Ni2GeSi (Pmc21) by DFT (LDA) → volume per atom 12.2 Å^3/atom
Li$_4$BaP$_2$ (R$\bar{3}$m, rhombohedral) by SevenNet-0+D3(BJ) (machine-learned potential) → volume per atom 18.4 Å^3/atom
KRbAgRhF$_6$ (F$\bar{4}$3m, cubic) by OFR2 → volume per atom 15.8 Å^3/atom
Ag$_2$LaPtGa (I4mm, tetragonal) by PET-MAD-S 1.6 (machine-learned potential) → volume per atom 20.6 Å^3/atom
α-diplatinum silicide, -2.4% biaxial strain parallel to (100) by DFT (PBEsol) → volume per atom 15.0 Å^3/atom [measured: unstrained Pt2Si (I4/mmm): volume = 15.49 Å³/atom (diffraction)]
SrCu$_4$P$_2$ (R$\bar{3}$m, rhombohedral) by r²SCAN+D3(BJ) → volume per atom 15.3 Å^3/atom
rock-salt zirconium(II) oxide by DFT (r2SCAN) → volume per atom 12.0 Å^3/atom [measured: volume = 12.33 Å³/atom (diffraction)]
IrAl$_5$ (Pmmm, orthorhombic), +1.6% biaxial strain parallel to (010) by HISS → volume per atom 15.2 Å^3/atom
CaLaYAg (P4mm) by optPBE-vdW → volume per atom 31.1 Å^3/atom
Mg$_2$Zn$_3$Se$_4$Te (R3m, rhombohedral), uniaxial strain ε = -1.2% along [1$\bar{1}$00] by SevenNet-l3i5 (machine-learned potential) → volume per atom 26.1 Å^3/atom
BaSeBr (Immm) by DFT (r2SCAN) → volume per atom 37.0 Å^3/atom
CuPtNiAl$_3$ (P4mm, tetragonal) by MACE-MPA-0 (machine-learned potential) → volume per atom 13.2 Å^3/atom
ZrTi$_2$GeO$_8$ (Cmmm, orthorhombic) by rigid-ion Morse (force field) → volume per atom 10.8 Å^3/atom
tungsten dioxydichloride (Pmc2$_1$, orthorhombic) by SCAN+rVV10 → volume per atom 23.3 Å^3/atom
In$_4$Al$_4$NAs$_7$ (R3m, rhombohedral), at a pressure of 2 GPa by MACE-MPA-0+D3(BJ) (machine-learned potential) → volume per atom 23.1 Å^3/atom
hexagonal β-CuCNS, +0.5% biaxial strain parallel to (10$\bar{1}$0) by MACE-MPA-0 (machine-learned potential) → volume per atom 18.0 Å^3/atom [measured: unstrained CuCNS (Pbca): volume = 16.53 Å³/atom (diffraction)]
Bi$_2$VSbO$_8$ (I$\bar{4}$, tetragonal) by vdW-DF2 → volume per atom 14.8 Å^3/atom
In$_3$GaN$_4$ (I$\bar{4}$2m, tetragonal), +3% biaxial strain parallel to (001) by DFT (r2SCAN) → volume per atom 14.7 Å^3/atom
Pb$_6$S$_3$Se$_2$Te (C2/m, monoclinic) by PET-MAD-S 1.6 (machine-learned potential) → volume per atom 29.2 Å^3/atom
Te4AsP3Se2 (Cm) by optPBE-vdW → volume per atom 27.2 Å^3/atom
RbLiO (F-43m) by hybrid DFT (HSE06) → volume per atom 18.8 Å^3/atom [measured: RbLiO (Pnma): volume = 17.11 Å³/atom (diffraction)]
Al3GaC2O2 (Fmm2) by DFT (LDA) → volume per atom 11.1 Å^3/atom
Ga$_5$N$_3$Sb$_2$ (R3m, rhombohedral) by HISS → volume per atom 16.8 Å^3/atom
Ba2N2H (C2/c), +1% biaxial strain in the (001) plane by DFT (r2SCAN) → volume per atom 21.1 Å^3/atom
NiPtSb2 (P-3m1) by DFT (LDA) → volume per atom 18.4 Å^3/atom
rock-salt CaSe (Fm-3m) by DFT (PBEsol) → volume per atom 25.4 Å^3/atom
CsLiI2 (P4/nmm), +1.5% uniaxial strain along [001] by GAM → volume per atom 45.7 Å^3/atom
BeZnGe2As4 (I-4) by DFT (r2SCAN) → volume per atom 21.1 Å^3/atom
NbVN (P31m, trigonal) by TM → volume per atom 11.9 Å^3/atom
Al4TeSe2S (Pm) by MACE-MPA-0+D3(BJ) (machine-learned potential) → volume per atom 25.3 Å^3/atom
Zn$_5$SSe$_4$ (R3m, rhombohedral) by SevenNet-l3i5+D3(BJ) (machine-learned potential) → volume per atom 22.1 Å^3/atom
CdHg$_3$Zn$_4$Se$_8$ (P3m1, trigonal) by DFT (LDA) → volume per atom 24.8 Å^3/atom